First-principles data

- orthorhombic Ag2HgSnS2Se2 (Amm2): TM (remark: doubtful: the cells may differ in a second way, such as a distortion that only some of them made, so their differences needn't come from the stated change) cell volume per atom 25 A^3/atom
- La2Pd2Ag (Cmmm), -2% biaxial strain in the (001) plane: DFT-r2SCAN cell volume per atom 24 A^3/atom
- hexagonal Ti2PSb (P6_3/mmc), -1% [11-20] uniaxial strain: LAK cell volume per atom 18 A^3/atom
- orthorhombic BaCuO2 (barium cuprate) (Cmmm), +0.8% [010] uniaxial strain: HSE12s cell volume per atom 15 A^3/atom
- Rb2TiWN4 (I-4), +2% biaxial strain in the (001) plane: DFT-HSE06 cell volume per atom 19 A^3/atom
- GeTiO3 (P4mm): DFT-PBEsol cell volume per atom 12 A^3/atom
- monoclinic SrCaAgMg (Pm): DFT-PBEsol cell volume per atom 31 A^3/atom
- cubic SnSe2 (stannic selenide) (Pa-3): rev-vdW-DF2 cell volume per atom 26 A^3/atom; vs measured: SnSe2 (P-3m1): volume 25.64 Å³/atom (diffraction)
- cubic SnHg3S4 (P-43m): MACE-MPA-0 (machine-learned potential) cell volume per atom 29 A^3/atom
- hexagonal TiMoN2 (P6_3/mmc): PET-OMat-S (machine-learned potential) cell volume per atom 10 A^3/atom
- monoclinic Fe2CoPd8 (C2/m): EAM (force field) cell volume per atom 14 A^3/atom
- orthorhombic ZrTa3Ge2 (Fmm2): DFT-PBEsol cell volume per atom 17 A^3/atom
- rhombohedral Ti3MoCu3 (R3m), external pressure of 4.5 GPa: MACE-MPA-0 (machine-learned potential) cell volume per atom 14 A^3/atom
- tetragonal Ti5Ni3 (P4/mmm), biaxial ε∥ = -1.2%, (001) plane: DFT-r2SCAN cell volume per atom 14 A^3/atom
- Sr4PdAg3 (R-3m): DFT-PBEsol cell volume per atom 27 A^3/atom
- cubic Al3GeN (Pm-3m), external pressure of 12 GPa: MS-B86bl cell volume per atom 13 A^3/atom
- φ-AgIn2 (I4/mcm), -0.75% [001] uniaxial strain: DFT-PBEsol cell volume per atom 22 A^3/atom; vs measured: unstrained AgIn2 (I4/mcm): volume 22.17 Å³/atom (diffraction)
- tetragonal Mn2AlSi (I4/mmm), ferromagnetically ordered: DFT-PBEsol cell volume per atom 12 A^3/atom
- monoclinic AsSe2 (C2/m): rev-vdW-DF2 cell volume per atom 25 A^3/atom
- cubic In3S4 (Fd-3m), +0.5% [001] uniaxial strain: DFT-PBEsol cell volume per atom 24 A^3/atom; vs measured: unstrained In3S4 (Fd-3m): volume 22.02 Å³/atom (diffraction)
- tetragonal TaCo2Al3 (P4/mmm): DFT-PBEsol cell volume per atom 13 A^3/atom
- V7Ru (Im-3m): MACE-MPA-0 (machine-learned potential) cell volume per atom 13 A^3/atom
- orthorhombic NaS (disodium disulfide) (Cmce): SevenNet-0 (machine-learned potential) (remark: doubtful: it relaxed to a cell whose proportions differ from the given one's by over 8%) cell volume per atom 24 A^3/atom; vs measured: NaS (R-3m): volume 26.23 Å³/atom (diffraction)
- monoclinic Ag2AlInO4 (P2/m): SevenNet-0 (machine-learned potential) cell volume per atom 13 A^3/atom